Sn3Bi2Se3Te3 (space group C2/m) | MACE-MPA-0 (machine-learned potential) | volume: 31.7 Å³ per atom
Mg$_3$BN$_3$ (space group No. 123) | LDA | volume: 10.3 Å³ per atom; vs expt.: Mg3BN3 (P63/mmc): volume 12.46 Å³/atom (diffraction)
Nb$_3$GaN (space group No. 63) | GGA-PBEsol | volume: 14.2 Å³ per atom
TiCoSi (space group No. 62), -0.8% biaxial strain parallel to (001) | SevenNet-l3i5 (machine-learned potential) | volume: 12.9 Å³ per atom
Ni$_7$Ge (space group No. 187) | HSE (remark: doubtful) | volume: 11.3 Å³ per atom
Mg$_3$S$_2$Te (space group No. 186) | GGA-PBEsol | volume: 25.7 Å³ per atom
TmCuGe (space group No. 186) | GGA-PBEsol | volume: 18.3 Å³ per atom
Au$_2$Pb (space group No. 225) | PET-OMat-S (machine-learned potential) | volume: 26.3 Å³ per atom; vs expt.: Au2Pb (Fd-3m): volume 20.75 Å³/atom (diffraction)
Sr$_2$Ta$_2$O$_7$ (space group No. 36), -1.5% uniaxial strain parallel to [010] | r²SCAN | volume: 13.9 Å³ per atom; vs expt.: unstrained Sr2Ta2O7 (Cmc21): volume 13.84 Å³/atom (diffraction)
LaMnPtGe2 (space group I-4m2), -2% biaxial strain in the (001) plane | r²SCAN | volume: 19.1 Å³ per atom
InAlPSb (space group No. 11) | r²SCAN | volume: 23.0 Å³ per atom
BaAg$_2$As$_2$ (space group No. 139), pressurized to 2 GPa | SevenNet-l3i5 (machine-learned potential) | volume: 23.4 Å³ per atom; vs expt.: BaAg2As2 (I4/mmm) at ambient pressure: volume 23.02 Å³/atom (295 K, diffraction)
ZrGeTe$_4$ (space group No. 36), pressurized to 1.5 GPa | r2SCAN+rVV10 | volume: 28.6 Å³ per atom; vs expt.: ZrGeTe4 (Cmc21) at ambient pressure: volume 29.04 Å³/atom (150 K, diffraction)
Ge$_2$Si$_2$C (space group No. 44) | GGA-PBEsol | volume: 16.9 Å³ per atom
alpha2-Ti$_3$Al | SevenNet-0 (machine-learned potential) | volume: 16.6 Å³ per atom; vs expt.: volume 16.72 Å³/atom (300 K, diffraction)
α-Ti$_3$AlC$_2$ | PET-OMat-S (machine-learned potential) | volume: 12.8 Å³ per atom
HAlSeO$_5$ (space group No. 15) | MACE-MPA-0 (machine-learned potential) | volume: 11.3 Å³ per atom
As$_2$S$_2$Se (space group No. 166) | rev-vdW-DF2 | volume: 21.3 Å³ per atom
Cu3BiS4 (space group P-43m) | r2SCAN-L | volume: 20.5 Å³ per atom
C$_4$H$_{12}$Cl$_2$CoN$_{20}$ (space group No. 104), pressurized to 4 GPa | GGA-PBEsol | volume: 8.6 Å³ per atom; vs expt.: C4H12Cl2CoN20 (P4nc) at ambient pressure: volume 10.23 Å³/atom (153 K, diffraction)
Au$_4$In$_3$Sb$_3$ (space group No. 156) | GGA-PBEsol | volume: 23.6 Å³ per atom
HfGeO4 (space group Cmmm), -3.6% biaxial strain in the (100) plane | rev-vdW-DF2 | volume: 10.6 Å³ per atom; vs expt.: unstrained HfGeO4 (I41/a): volume 10.34 Å³/atom (diffraction)
cubic AlN (space group No. 216), pressurized to 6 GPa | vdW-DF-cx | volume: 10.3 Å³ per atom; vs expt.: AlN (P63mc) at ambient pressure: volume 10.43 Å³/atom (diffraction)
Nb$_2$TaMo$_6$ (space group No. 12), -1.5% uniaxial strain parallel to [100] | r²SCAN | volume: 16.3 Å³ per atom